## CuFe3Ni3 (R3m)
SevenNet-0 (machine-learned potential) results
remark: without LO-TO splitting
highest zone-center phonon frequency: 279 cm-1

## Cd5SnS5Se (Pm, No. 6)
PBEsol results
formation energy: -0.5 eV/atom

## Y2RePt3Si4 (P-4m2)
HSE12 results
computed band gap: 0.0 eV

## K3WO4F (P-43m, No. 215)
PET-OMat-S (machine-learned potential) results
shear modulus (Hill average): 9.54 GPa
Young's modulus (Hill average): 25.54 GPa
elastic constant C11: 34.46 GPa
elastic constant C12: 22.33 GPa
elastic constant C44: 12.93 GPa
Poisson's ratio (Hill average): 0.339

## LaZnGe (P63/mmc)
PBEsol results
volume: 22 Å³/atom

## Au2AlBO4 (I-4)
r²SCAN results
volume: 11 Å³/atom

## LiAg2MoO3F3 (R3, No. 146), keeping the Na2LiMoO3F3 lattice
HSE12 results
computed band gap: 3.9 eV

## NOCl (Pnma, No. 62), at 2 GPa
HSE06+D3 results
computed band gap: 2.7 eV

## CH2ClI (Pna21, No. 33)
rVV10 results
remark: without LO-TO splitting
highest zone-center phonon frequency: 3121 cm-1

## NaAlSTe (I212121, No. 24)
PET-OMat-S (machine-learned potential) results
lowest optical phonon at the zone centre (negative if imaginary): 67.24 cm⁻¹

## VCrFe4Pt18 (I4/mmm, No. 139), biaxially strained by -0.8% in the (001) plane
r²SCAN results
remark: not the ground state
density of states within about 0.4 eV of the Fermi level: 0.798 states/eV per atom
spin polarisation near the Fermi level: -1.88 %
largest spin moment on one atom: 3.608 μB
energy relative to the unstrained cell: 1.873 meV/atom
mean in-plane stress, positive in tension: -2.664 GPa

## InGaSSe (P63mc, No. 186)
BEEF-vdW results
hole mass (harmonic mean over directions): 0.601 m_e

## La3SnN2 (I4/mmm, No. 139), at 2 GPa
PBEsol results
density of states within about 0.2 eV of the Fermi level: 0.579 states/eV per atom

## HfSTe (R-3m)
rev-vdW-DF2 results
volume: 26 Å³/atom

## Tl3Bi3Te5Se (Cm, No. 8)
r²SCAN results
transverse speed of sound in a polycrystal: 1.376 km/s
elastic Debye temperature: 139.5 K

## α-tetrathiafulvalene (C6H4S4) (P21/c, No. 14)
r2SCAN+D3(BJ) results
lattice constant a: 7.257 Å
lattice constant b: 3.894 Å
lattice constant c: 13.67 Å
density: 1.789 g/cm³
mean distance to the nearest neighbour: 1.307 Å
β of the conventional cell: 100.8 °
observed: a = 7.364, b = 4.023, c = 13.922 Å (295 K, X-ray diffraction, on the paper's own axes)

## CaTi2O4 (Cmcm, No. 63)
AM05 results
computed band gap: 0.0 eV

## PbSrBiSbO6 (F-43m, No. 216)
AM05 results
lowest optical phonon at the zone centre (negative if imaginary): -198.4 cm⁻¹

## V3TeSe5 (Cm, No. 8)
rVV10 results
formation energy: -0.6 eV/atom

## CdZn7S7Se (P3m1, No. 156)
PBEsol results
onset of strong absorption (10 per μm): 3.071 eV
reflectance at 589 nm: 22.96 %
refractive index at 589 nm: 2.833
extinction coefficient at 589 nm: 0.135
refractive index at 193 nm: 2.226
extinction coefficient at 193 nm: 2.194

## CuAg2N (C2/m, No. 12)
r²SCAN results
volume: 14 Å³/atom

## VRhAuZn (I-4m2), on the lattice of TaRhAuZn
PBEsol results
mean distance to the nearest neighbour: 2.770 Å
mean distance from the V site to its 12 nearest neighbours: 2.776 Å

## Na5CuN2 (I4/mmm, No. 139), uniaxially strained by -0.5% along [001]
r²SCAN results
lattice constant a: 6.714 Å
lattice constant c: 8.124 Å
density: 1.873 g/cm³
mean distance to the nearest neighbour: 2.158 Å
shortest distance from Na to its first shell of neighbours: 2.223 Å
longest distance from Na to its first shell of neighbours: 2.381 Å

## Fe3Sn (P63/mmc, No. 194), uniaxially strained by +0.5% along [1-100]
AM05 results
computed band gap: 0.0 eV